DFT results

* Ir3Si2 (P-3m1): r²SCAN mean linear thermal expansion at 300 K in the full quasi-harmonic approximation by r2SCAN 7.5 10⁻⁶/K, share of the positive part of the expansion at 300 K that modes with a negative Grüneisen parameter cancel, by r2SCAN 0.00 %; vs experiment: Ir3Si2 (P63/mmc): linear thermal expansion coefficient 8.33 10⁻⁶/K (powder, 298 to 1373 K, high-temperature X-ray diffraction)
* orthorhombic perovskite ZrCaS₃: the Wannier-Mott model (on r2SCAN's masses and permittivity) (remark: by the Wannier-Mott model) calculated binding energy of the exciton that the optical gap counts 0.04 eV